[HSE06] intermetallic YCo2Ni2Sn [Cmmm]: volume = 16.1 Å³/atom
[PET-OMAD-S (machine-learned potential)] intermetallic Nb2Pt [P4/nmm]: volume = 16.9 Å³/atom
[PBEsol] TiMoSiC3 [P3m1]: volume = 11.9 Å³/atom
[r2SCAN+rVV10] Hg6SSe2Te3 [Pm]: volume = 31.1 Å³/atom
[HISS] CaGeN [P4/nmm]: volume = 15.7 Å³/atom
[LDA] 3R-tungsten disulphide, P = 3 GPa: volume = 16.2 Å³/atom [experiment: WS2 (R3m) at ambient pressure: volume 17.74 Å³/atom (diffraction)]
[BEEF-vdW] CHfNNb [P4/mmm]: volume = 11.5 Å³/atom
[SCAN] intermetallic Ru2GaAl [Fm-3m]: volume = 13.1 Å³/atom
[r2SCAN+rVV10] Al5Ga2P4Sb3 [R3m], (11-20) biaxial strain, ε = +3%: volume = 24.9 Å³/atom
[rigid-ion Morse (force field)] magnesium nickel oxide (Mg3NiO4) [Pm-3m], uniaxial strain ε = -1.5% along [110]: volume = 9.4 Å³/atom
[HSE06] Ac2Lu2TeS5 [Amm2]: volume = 26.4 Å³/atom
[PBEsol] tantalum niobium molybdenum carbide (TaNbMo2C2) [P3m1]: volume = 13.0 Å³/atom